DFT results

| Crystal | Space group | expt. | Method | Theoretical band-gap energy [eV] |
|---|---|---|---|---|
| chalcopyrite ZnSnAs₂ | - | band gap 0.7 eV (polycrystal, thermal gap from Arrhenius slope of high-temperature conductivity) | DFT-HSE06 | 0.7 |
| MgAl₂S₄ | R3̄m | MgAl2S4 (Pnma): optical gap 4.33 eV (at 13 K, by optical absorption, on a single crystal) | DFT-HSE06 | 3.0 |
| RbCuO₂ | Cmcm | - | DFT-r2SCAN | 1.3 |
| CsCu₂Cl₃ | Cmcm | CsCu2Cl3 (Cmcm): optical gap 4.33 eV (film, 90 K, optical absorption) | GW (G0W0@HSE06) | 4.0 |
| β-Zn₂P₂O₇ | - | - | DFT-HSE06 | 5.9 |
| SrRh₄Si₃ | P4/mmm | - | DFT-r2SCAN | 0.0 |
| LiYO₂ | P4/nmm | - | DFT-r2SCAN | 1.9 |
| Cd₂Sb₂O₇ | Fd3̄m | - | GW (G0W0@r2SCAN) | 2.8 |